PET-OMAD-S (machine-learned potential) run on Ba3WS6 (Fm-3m), P = 3 GPa finished: cell volume per atom = 26.9 Å^3/atom
SevenNet-l3i5 (machine-learned potential) run on barium carbonate (R32) finished: cell volume per atom = 17.6 Å^3/atom [experimental value: BaCO3 (Pnma): volume = 15.23 Å³/atom (298 K, diffraction)]
PET-OMAD-S (machine-learned potential) run on TiMoCN (P3m1), under biaxial strain of -1.2% in the (10-10) plane finished: cell volume per atom = 9.8 Å^3/atom
PBE+D3(BJ) run on MoVS3Te (P3m1) finished: cell volume per atom = 18.3 Å^3/atom
PBE run on Co3Ni11As4P3 (P-6) finished: cell volume per atom = 12.0 Å^3/atom
MACE-MPA-0 (machine-learned potential) run on MgZnO2 (Pmn21), uniaxial strain ε = -2% along [010] finished: cell volume per atom = 12.2 Å^3/atom
PBEsol run on ZnHgSTe (P4/mmm) finished: cell volume per atom = 22.1 Å^3/atom
PBE run on CaMg2Sb2 (P-3m1), -1% uniaxial strain along [11-20] finished: cell volume per atom = 28.7 Å^3/atom [experimental value: unstrained CaMg2Sb2 (P-3m1): volume = 28.51 Å³/atom (diffraction)]
MACE-MPA-0 (machine-learned potential) run on MnZrO3 (R3c) finished: cell volume per atom = 13.1 Å^3/atom
PBE run on BaSr2Ti2SnO9 (P3m1), under biaxial strain of +3% in the (11-20) plane finished: cell volume per atom = 13.6 Å^3/atom
PET-OMat-S (machine-learned potential) run on TaNbAs2 (Imm2), +1% biaxial strain in the (001) plane finished: cell volume per atom = 17.9 Å^3/atom
PET-OMAD-S (machine-learned potential) run on Y3Sc2AlN6 (P3m1) finished: cell volume per atom = 12.2 Å^3/atom
PBEsol run on Ba2ZrTiO6 (I4/mmm) finished: cell volume per atom = 13.5 Å^3/atom
PBE run on Mn3Co (P4/mmm), under biaxial strain of +2% in the (001) plane (remark: doubtful) finished: cell volume per atom = 12.0 Å^3/atom
PET-OMAD-S (machine-learned potential) run on In5P3As2 (Cm), uniaxial strain ε = -1% along [001] finished: cell volume per atom = 26.3 Å^3/atom
PBE run on Zr2NbN3 (Fmmm) finished: cell volume per atom = 11.7 Å^3/atom